| formula | symmetry | case | measured | functional | remark | result |
|---|---|---|---|---|---|---|
| cubic Cu3Bi | Fm-3m, #225 | - | - | PET-MAD-S 1.6 (machine-learned potential) | - | lowest zone-centre optic mode frequency (negative when imaginary) 63.71 cm⁻¹ |
| Ni2CuPb | P3m1 | - | - | DFT (PBE) | doubtful: the result may have an error that comes from the set-up or the analysis | mean distance between the Pb site and its first-shell neighbors 2.789 Å |
| NiAs-type PtSb | - | under biaxial strain of -2% in the (0001) plane | - | DFT (PBE) | doubtful | E_strain 8.716 meV per atom |
| ordered Hf0.5Zr0.5Sn2S6 | - | two-dimensional crystal, +4% uniaxial strain along the shortest lattice vector, other dimensions fixed | - | LAK | - | calculated E_gap 1.76 eV |
| rock-salt LaAs | Fm-3m, #225 | +1% uniaxial deformation along [111], cell otherwise fixed | - | rSCAN | doubtful: the gap is so narrow that the bands may be crossed or inverted | calculated direct gap E_g,dir 0.382 eV |
| hexagonal Na3Sb | - | +1.6% (0001) biaxial strain, out-of-plane dimension fixed | - | RPBE | without LO-TO splitting | maximum zone-center phonon frequency (no LO-TO splitting) 190 cm⁻¹ |
| rhombohedral SrCdO2 | R-3m, #166 | - | - | DFT (PBE) | - | G_Hill 31.62 GPa; VRH-averaged elastic modulus E 85.65 GPa; elastic stiffness c11 157.3 GPa; elastic stiffness c12 82.97 GPa; elastic stiffness c13 62.86 GPa |
| orthorhombic Ga6P5As | Pmm2, #25 | - | - | DFT (r2SCAN) | - | calculated direct gap E_g,dir 1.734 eV |
| Li2HOCl | Pnma | +2.4% biaxial strain in the (001) plane | - | DFT (PBEsol) | doubtful | hole effective mass m_h* harmonically averaged over directions 4.869 m_0 |
| ScGaAl2N4 | Pm | - | - | DFT (PBE) | - | formation energy from the elements -1.17 eV per atom |
| monoclinic NbV3Si3Ge | Pm, #6 | - | - | DFT (PBEsol) | - | calculated E_gap 0.00 eV |
| trigonal Ga4N3Sb | P3m1, #156 | under 2 GPa | - | DFT (r2SCAN) | - | mean density of states in a window of roughly ±0.2 eV centred on E_F 0.133 states/eV per atom |
| ZrSnS4 | - | sheet, +0.75% uniaxial strain in its plane, at right angles to a shortest lattice vector | - | DFT (PBEsol) | - | EA 6.30 eV |
| tetragonal MnCoAl2 | P4/mmm, #123 | - | - | DFT (r2SCAN) | doubtful: it includes the strain energy of another functional's geometry | formation energy from the elements -0.42 eV per atom |
| monoclinic NaNiO2 | P2_1/c, #14 | under biaxial strain of +3% in the (001) plane | unstrained NaNiO2 (monoclinic Jahn-Teller distorted layered structure, C2/m): ordered moment = 1 μB (powder, for Ni, neutron diffraction) | AM05 | - | maximum local spin moment 0.700 μ_B |
| orthorhombic Hf3SiO8 | Immm, #71 | under uniaxial strain of +1.6% in the [010] direction | - | DFT (PBEsol) | - | E_strain 3.666 meV per atom; uniaxial tensile stress (negative in compression) 6.723 GPa |
| La2Si2O7 | Fd-3m | -2.4% uniaxial strain along [001], other dimensions held | - | DFT (PBE) | - | E_strain 6.482 meV per atom; uniaxial tensile stress (negative in compression) -7.518 GPa |
| LaBiFe2O6 | R3 | +1.6% biaxial strain in the (0001) plane | - | DFT (r2SCAN) | - | lattice strain perpendicular to the (0001) planes -1.264 % |
| fluorite-type SrCl2 | - | under biaxial strain of -2% in the (001) plane | unstrained SrCl2 (Fm-3m): static permittivity = 9.19 (298 K) | DFT (PBEsol) | - | static k value 7.3 |
| cubic LiAg2Bi | Fm-3m, #225 | - | - | PBE+D3(BJ) | - | formation energy from the elements -0.14 eV per atom |
| cubic Pb2SbPO6 | Fm-3m, #225 | - | - | DFT (PBE) | - | m_e* 0.34 m_0 |
| defect chalcopyrite ZnIn2Se4 | - | under biaxial strain of +2% in the (001) plane | unstrained ZnIn2Se4 (thiogallate, I-4): smallest direct gap = 1.82 eV (300 K, optical) | HSE06@PBE | - | calculated direct gap E_g,dir 1.680 eV |
| rhombohedral NaSbTe2 | R-3m, #166 | under uniaxial strain of +2.4% in the [0001] direction | - | DFT (PBEsol) | - | strain averaged over the two transverse directions -0.581 % |
| Mn3Co3GaPb | P4mm | - | - | DFT (PBEsol) | doubtful | total magnetic moment per atom 1.51 μB/atom |
| hexagonal WVS4 | P-6m2, #187 | under uniaxial strain of -1% in the [1-100] direction | - | PBE+D3(BJ) | - | volume per atom 16.8 Å^3/atom |
| filled skutterudite CaOs4Sb12 | Im-3 | - | - | DFT (PBE) | - | formation energy from the elements -0.10 eV per atom |
| TiSn2Si3O12 | P2 | +2% biaxial strain in the (100) plane, other dimensions held | - | DFT (PBEsol) | - | E_strain 1.927 meV per atom; mean in-plane stress σ_∥ (positive = tensile) 1.018 GPa |
| cubic PtAg3 | Pm-3m, #221 | under biaxial strain of +0.75% in the (001) plane | - | DFT (PBEsol) | - | volumetric mass density 13.33 g cm⁻³; average nearest-neighbour interatomic distance 2.829 Å; shortest Ag–neighbor distance in the first coordination shell 2.829 Å; longest Ag bond length in the first coordination shell 2.855 Å; lattice strain perpendicular to the (001) planes -1.091 % |
| tetragonal Ga2S2Te | I4_1md, #109 | under biaxial strain of +2.4% in the (001) plane | - | DFT-LDA | doubtful | m_e* 0.41 m_0 |
| tsumoite (BiTe) | - | under biaxial strain of +1.6% in the (0001) plane | unstrained BiTe (P-3m1): volume = 33.89 Å³/atom (diffraction) | PBE+D3(BJ) | - | volume per atom 34.1 Å^3/atom |
| Pb2SbBr | P3m1 | -0.75% biaxial strain in the (0001) plane | - | DFT (r2SCAN) | - | hole effective mass m_h* harmonically averaged over directions 0.673 m_0; E_strain 0.500 meV per atom; mean in-plane stress σ_∥ (positive = tensile) -0.271 GPa |
| fluorite-type Al2Cu | - | - | - | DFT (PBE) | - | lowest zone-centre optic mode frequency (negative when imaginary) 255.1 cm⁻¹ |